According to DFT (PBE), cubic Al3GaN4 in #215 (+1% (001) biaxial strain) has a theoretical smallest direct gap of 3.188 eV. In experiments on Al0.75Ga0.25N (alloy, wurtzite, P63mc), the band gap is 5.25 eV (film, 300 K, deep-UV photoluminescence).

According to DFT (PBEsol), tetragonal VZnSrO4 in #107 has a net magnetic moment of 0.1 μB per atom.